Simulation summary

Ti4Zr4Bi3Sb (Amm2) by HSEsol (remark: doubtful: the cell and its end members may not have kept one structure) => formation energy referenced to the I4/mmm phases of TiZrBi and TiZrSb 2.039 meV per atom
In2Ga5P7 (R3m) by DFT (r2SCAN) => CBM effective mass 0.19 m_e
Sc₃ZnAl₃Ge₂ (P6̄2m) by DFT (PBEsol) => average volume per atom 17 Å3/atom
TaZrC₂ (R3m) by SevenNet-0 (machine-learned potential) => E_form -0.6 eV/atom
Li₃LaBi₂ (P3̄m1) by DFT (r2SCAN) => average volume per atom 25 Å3/atom [measured: volume 24.06 Å³/atom (200 K, diffraction)]
Ag₃NiIn₂ (Pm) by DFT (r2SCAN) (remark: doubtful) => mean density of states in a window of roughly ±0.4 eV centred on EF 0.383 states/eV per atom
ZrV₂ (I4/mmm) by DFT (r2SCAN) => mean density of states in a window of roughly ±0.2 eV centred on EF 1.171 states/eV per atom, average Fermi velocity 2.690 10⁵ m/s, direction-averaged ωp 4.204 eV, unscreened plasma energy in the basal plane 4.446 eV, Drude plasma energy ħω_p along the c axis 3.671 eV, mean ρ0 × λ over crystal directions 8.799 10⁻¹⁶ Ω m²
KAgAcScSe₄ (P2/m) by DFT (PBEsol) (remark: doubtful) => average high-frequency dielectric constant 8.086, orientationally averaged refractive index in the long-wavelength limit 2.844